First-principles data

## orthorhombic TmSc₃O₆ (Ibca, No. 73)
r2SCAN results
mean atomic volume: 12 A^3/atom

## Zn2S3 (I212121)
r2SCAN+rVV10 results
mean atomic volume: 21 A^3/atom

## hexagonal Ni₂Se₃ (P6₃/mmc, No. 194)
r2SCAN+rVV10 results
mean atomic volume: 17 A^3/atom

## tetragonal TlGaSe₂ (I4̄m2, No. 119)
r2SCAN+rVV10 results
mean atomic volume: 26 A^3/atom
lab value: TlGaSe2 (I4/mcm): volume = 26.01 Å³/atom (diffraction)

## monoclinic K₂Se₂O₇ (C2/c, No. 15)
HSE06 results
mean atomic volume: 17 A^3/atom

## cubic KNbF₆ (Fm3̄m, No. 225)
r2SCAN results
mean atomic volume: 24 A^3/atom
lab value: KNbF6 (P-4c2): volume = 16.85 Å³/atom (diffraction)

## monoclinic YCF₇ (P2₁, No. 4)
r2SCAN+rVV10 results
mean atomic volume: 13 A^3/atom

## tetragonal TaPt₂B (P4/nmm, No. 129)
r2SCAN results
mean atomic volume: 14 A^3/atom

## trigonal Ag₂TiNbS₄ (P3, No. 143)
r2SCAN+rVV10 results
mean atomic volume: 19 A^3/atom

## orthorhombic BaCrS₃ (Immm, No. 71)
r2SCAN results
mean atomic volume: 26 A^3/atom

## orthorhombic SrNiO(BO₃) (Pnma, No. 62)
r2SCAN+U results
mean atomic volume: 11 A^3/atom

## MgAl2GeC3 (Pnma)
r2SCAN results
mean atomic volume: 12 A^3/atom

## orthorhombic LaTiAs₂ (Cmcm, No. 63)
r2SCAN+rVV10 results
mean atomic volume: 23 A^3/atom

## trigonal SrCr₃Ga₅ (P3m1, No. 156)
r2SCAN results
mean atomic volume: 18 A^3/atom

## monoclinic MnSc₂Se₄ (C2/m, No. 12)
r2SCAN+rVV10 results
mean atomic volume: 23 A^3/atom

## NaNdMnWO6 (P21)
r2SCAN results
mean atomic volume: 12 A^3/atom